## FeAlF₅ (100) surface (Immm, No. 71), 7.2 Å thick film
RPBE results
ionization potential (IP): 3.96 eV

## Sr₂CN₂Cl₂ (010) surface (C2/m, No. 12), 8.5 Å thick film
GGA-PBEsol results
ionization potential (IP): 4.90 eV

## GaAlN₂ (112̄0) surface (P3m1, No. 156), 9.5 Å thick film
GGA-PBE results
ionization potential (IP): 5.80 eV

## Sr2ZrTiO6 (I4/m), (100) surface, 11.4 Å film
GGA-PBE results
ionization potential (IP): 6.03 eV

## Si₂CGe (112̄0) surface (P3m1, No. 156), 6.9 Å thick film
GGA-PBEsol results
ionization potential (IP): 4.63 eV

## SnGeBi₄Te₈ (Cm, No. 8), two-dimensional structure, number of layers: 1
r²SCAN+D3(BJ) results
remark: doubtful
ionization potential (IP): 5.25 eV

## Ga₃Al₂P₄As (010) surface (Cm, No. 8), 5.8 Å thick film
WC results
ionization potential (IP): 5.46 eV

## wurtzite InN (112̄0) surface, 3.5 Å thick film
PBE+D4 results
ionization potential (IP): 5.45 eV

## Ta₂O₅ (010) surface (Cmmm, No. 65), 19.7 Å thick film
GGA-PBEsol results
ionization potential (IP): 5.67 eV

## β-Ag₂Te (010) surface, 4.5 Å thick film
GGA-PBE results
ionization potential (IP): 4.28 eV

## KMgNiO6I (P312), (11-20) surface, 10.4 Å film
GGA-PBEsol results
ionization potential (IP): 5.58 eV

## GaS (R-3m), sheet, 1 layer
r²SCAN+rVV10 results
ionization potential (IP): 6.54 eV
experiment: GaS (P63/mmc): ionisation energy 6.5 eV (ultraviolet photoemission in ultrahigh vacuum)

## LiMgAs (F-43m), (110) surface, 8.8 Å film
HSE06@PBE results
ionization potential (IP): 4.94 eV

## InAlPAs (010) surface (Pm, No. 6), 18.4 Å thick film
GGA-PBEsol results
ionization potential (IP): 5.21 eV

## Sc₄SSe₃Te₂, two-dimensional structure
r²SCAN results
ionization potential (IP): 5.81 eV

## ZnCl2 (Pna21), (100) surface, 6.4 Å film
PBE0@PBE results
ionization potential (IP): 8.89 eV

## CsCd₄P₃ (112̄0) surface (R3̄m, No. 166), 10.9 Å thick film
GGA-PBEsol results
ionization potential (IP): 4.01 eV

## Ga2Al3P4As (R3m), (11-20) surface, 3.9 Å film
GGA-PBEsol results
ionization potential (IP): 5.76 eV

## Cd₂MgZnCl₈, two-dimensional structure
DFT-LDA results
ionization potential (IP): 8.20 eV

## PdPtS₂ (100) surface (P2/m, No. 10), 21.4 Å thick film
GGA-PBE results
ionization potential (IP): 5.43 eV

## LaCuOSe (P4/nmm), (100) surface, 8.1 Å film
HSE results
ionization potential (IP): 4.29 eV

## Cd₂AsCl (112̄0) surface (P3m1, No. 156), 6.6 Å thick film
HSE results
ionization potential (IP): 5.65 eV

## GaN, thin film exposing the (101̄0) face, ~8 Å thick, outermost Ga replaced by Al
GGA-PBE results
ionization potential (IP): 5.44 eV

## HfS₂, two-dimensional structure
HSE results
ionization potential (IP): 6.99 eV

## AlSb (110) surface (F4̄3m, No. 216), 8.8 Å thick film
GGA-PBE results
ionization potential (IP): 4.86 eV
experiment: ionisation energy 5.22 eV ((110) face)

## Hg₂SSe (101̄0) surface (P6₃mc, No. 186), 11.3 Å thick film
GGA-PBE results
ionization potential (IP): 5.43 eV

## HfSSe (P3m1, No. 156), two-dimensional structure, 3 layers thick
HSE06@PBE results
ionization potential (IP): 6.16 eV

## alpha-quartz SiO2 (P3221), (0001) surface, 9.1 Å film
WC results
ionization potential (IP): 8.39 eV
experiment: SiO2 (amorphous): ionisation energy 9.4 eV

## B1 CaO (001) surface, 9.7 Å thick film
DFT-LDA results
ionization potential (IP): 4.35 eV

## h-MgO (112̄0) surface (P6₃/mmc, No. 194), 8.7 Å thick film
GGA-PBE results
ionization potential (IP): 5.27 eV
experiment: MgO (Fm-3m): ionisation energy 6.7 eV (MIES)

## Zn₂SSe (112̄0) surface (P3m1, No. 156), 7.9 Å thick film
GGA-PBE results
ionization potential (IP): 5.98 eV

## PAsO4 (Pnma), sheet, 2 layers
PBE+D3(BJ) results
ionization potential (IP): 8.69 eV